Q: What does vdW-DF give for ordered Hf0.25Zr0.25Ti0.5O2 [C222, no. 21] (+2% biaxial strain in the (100) plane)?
A: The volume is 13.6 Å³/atom.

Task: estimate the revPBE result for In3PSb2 [Imm2] (+1.5% uniaxial strain along [100]).
Answer: energy relative to the unstrained cell 1.118 meV/atom and uniaxial stress, positive in tension 0.858 GPa

Q: What does PBE give for 1T-rhodium ditelluride [P-3m1, no. 164] (+2.4% biaxial strain in the (0001) plane, other dimensions held)?
A: The density of states within about 0.2 eV of the Fermi level is 0.563 states/eV per atom, the mean Fermi velocity is 6.011 10⁵ m/s, the energy relative to the unstrained cell is 13.05 meV/atom and the mean in-plane stress, positive in tension is 2.968 GPa.

Q: What does PBEsol give for SrAg2ZrSn2 [R3m, no. 160] (+0.8% biaxial strain in the (0001) plane)?
A: The volume is 25.0 Å³/atom.

Task: estimate the LDA (VWN) result for HfPtS2Se2 [P3m1, no. 156].
Answer: calculated band gap 0.39 eV

Task: estimate the r2SCAN result for an ultrathin sheet of ordered SnS1.5Se0.5 (remark: doubtful).
Answer: electron effective mass 0.36 m_e

Task: estimate the PBE result for WMoN2 [P3m1].
Answer: lowest optical phonon at the zone centre (negative if imaginary) 93.95 cm⁻¹

Q: What does PBE+D3(BJ) give for La5Pb3Br [P63/mcm] (remark: doubtful: it includes the strain energy of another functional's geometry)?
A: The formation energy is -0.93 eV/atom.

Q: What does r2SCAN give for MnPtPd2Ni4 [P4mm, no. 99]?
A: The density is 11.33 g/cm³, the mean distance to the nearest neighbour is 2.556 Å, the lattice constant a is 3.728 Å, the lattice constant c is 7.357 Å and the mean distance from the Mn site to its 12 nearest neighbours is 2.607 Å.

Q: What does PBE give for ordered Cd0.5Zn0.5O [R3m, no. 160] (+1.5% biaxial strain in the (10-10) plane) (remark: without LO-TO splitting)?
A: The highest zone-center phonon is 500 cm-1.

Q: What does HSE06@PBE give for Lu4O3S3 [Cm]?
A: The calculated smallest direct gap is 2.930 eV.

Task: estimate the PW91 result for InCrO3 [Pna21] (+2.4% biaxial strain in the (100) plane, other dimensions held).
Answer: hole mass (harmonic mean over directions) 2.433 m_e and largest spin moment on one atom 2.813 μB
In experiments on InCrO3 (Pnma), the ordered moment is 2.5 μB (for Cr, at 1.5 K, by neutron diffraction, on a polycrystal).